CoPtCu (I4mm) by DFT-PBEsol -> lattice constant a 2.671 Å, lattice constant c 10.48 Å, density 14.11 g/cm³, mean distance to the nearest neighbour 2.524 Å, shortest distance between two atoms 2.500 Å
manganese ditelluride (P-3m1), vanadium incorporated on the Mn sublattice, 1-in-9 replacement by rVV10 -> lattice constant a 3.908 Å, lattice constant c 6.085 Å, mean distance from the doped site to its 6 nearest neighbours 2.740 Å, change in volume per atom 0.239 %
Y2CdGe2 (P4/mbm), Au_Cd, 1-in-6 replacement by DFT-PBEsol -> lattice constant a 7.161 Å, lattice constant c 4.182 Å, mean distance from the doped site to its 4 nearest neighbours 2.790 Å, change in volume per atom -0.779 %
nickel monoaluminide (P3m1), Fe_Ni (site 2 of 3), 8.33% Fe doping by DFT-r2SCAN -> lattice constant a 2.712 Å, lattice constant c 11.81 Å, mean distance from the doped site to its 12 nearest neighbours 2.608 Å, change in volume per atom 0.762 %
Fe3B2 (Immm) by DFT-PBEsol -> lattice constant a 2.920 Å, lattice constant b 4.491 Å, lattice constant c 6.511 Å, density 7.358 g/cm³, mean distance to the nearest neighbour 1.950 Å, mean distance from Fe to its 4 nearest neighbours 2.094 Å
beta-barium fluorozirconate by DFT-PBEsol -> lattice constant a 7.608 Å, lattice constant b 11.35 Å, lattice constant c 5.492 Å [observed: a = 7.681, b = 11.357, c = 5.511 Å (293 K, diffraction, on the paper's own axes)]
Fe3AuO (Cmcm), B substituting for O, 1 in 6 by DFT-r2SCAN -> lattice constant a 2.790 Å, lattice constant b 10.19 Å, lattice constant c 8.761 Å, mean distance from the doped site to its 6 nearest neighbours 2.031 Å, change in volume per atom -0.129 %
niobium(II) sulfide (P3m1), vanadium incorporated on the Nb sublattice, 1-in-18 replacement by DFT-r2SCAN -> lattice constant a 3.293 Å, lattice constant c 3.302 Å, mean distance from the doped site to its 6 nearest neighbours 2.471 Å, change in volume per atom -0.750 %
LiFeAl2O6 (C2/m), Co_Fe, 1-in-5 replacement by DFT-HSE06 (remark: not the ground state) -> lattice constant a 4.828 Å, lattice constant b 8.376 Å, lattice constant c 5.519 Å, mean distance from the doped site to its 6 nearest neighbours 1.839 Å, change in volume per atom 0.380 %
HfTi4C5 (I4/m), Ta_Ti, 1-in-12 replacement by DFT-r2SCAN -> lattice constant a 6.965 Å, lattice constant c 4.415 Å, mean distance from the doped site to its 6 nearest neighbours 2.204 Å, change in volume per atom 0.609 %
Pt2Ni2Cu5Al (C2), Mn_Cu (next to 2 Al, 6 Cu, 2 Ni and 2 Pt), 1-in-15 replacement by DFT-r2SCAN -> lattice constant a 4.456 Å, lattice constant b 13.16 Å, lattice constant c 4.475 Å, mean distance from the doped site to its 12 nearest neighbours 2.619 Å, change in volume per atom 0.926 %
LiMnO4 (Cmcm), Cr substituting for Mn, 25% Cr by DFT-HSE06 -> lattice constant a 5.496 Å, lattice constant b 8.466 Å, lattice constant c 6.596 Å, mean distance from the doped site to its 4 nearest neighbours 1.632 Å, change in volume per atom 2.056 %
PdZn7 (Fm-3m) by DFT-r2SCAN -> lattice constant a 7.636 Å
ScHf2NbO8 (C2) by DFT-HSE06 -> lattice constant a 5.032 Å, lattice constant c 10.37 Å
Nb5V3C3N5 (P3m1), O_N (site 3 of 5), 5% O doping by DFT-r2SCAN -> lattice constant a 2.921 Å, lattice constant c 22.25 Å, mean distance from the doped site to its 6 nearest neighbours 2.211 Å, change in volume per atom 0.061 %
TaPd (P4/nmm), Ga_Ta, 1-in-16 replacement by DFT-r2SCAN -> lattice constant a 3.270 Å, lattice constant c 6.090 Å, mean distance from the doped site to its 14 nearest neighbours 2.952 Å, change in volume per atom -0.704 %
CsKNa2Te2 (P-3m1) by DFT-HSE06 -> lattice constant a 5.389 Å, lattice constant c 9.031 Å, density 3.460 g/cm³, mean distance to the nearest neighbour 3.345 Å, shortest distance between two atoms 3.144 Å
HfTiSe4 (P-3m1), In_Hf, 1-in-6 replacement by r²SCAN+D3(BJ) -> lattice constant a 3.657 Å, lattice constant c 24.36 Å, mean distance from the doped site to its 6 nearest neighbours 2.735 Å, change in volume per atom -0.144 %
Co5Ni3 (I-4m2) by DFT-PBEsol -> lattice constant a 3.479 Å, lattice constant c 13.75 Å
hafnium disulphide (I41/amd) by DFT-PBEsol -> lattice constant a 7.229 Å, lattice constant c 10.20 Å
YV2Pd9 (P4/mmm) by DFT-PBEsol -> lattice constant a 3.909 Å, lattice constant c 11.73 Å
fluorite-type platinum dialuminide (Fm-3m), Au_Al, 1-in-16 replacement by DFT-r2SCAN -> lattice constant a 5.924 Å, mean distance from the doped site to its 4 nearest neighbours 2.663 Å, change in volume per atom 1.010 %
TiNbCN (P-6m2) by DFT-r2SCAN -> lattice constant a 3.617 Å, lattice constant c 12.95 Å
TiNbMoCo (F-43m) by DFT-r2SCAN -> lattice constant a 6.213 Å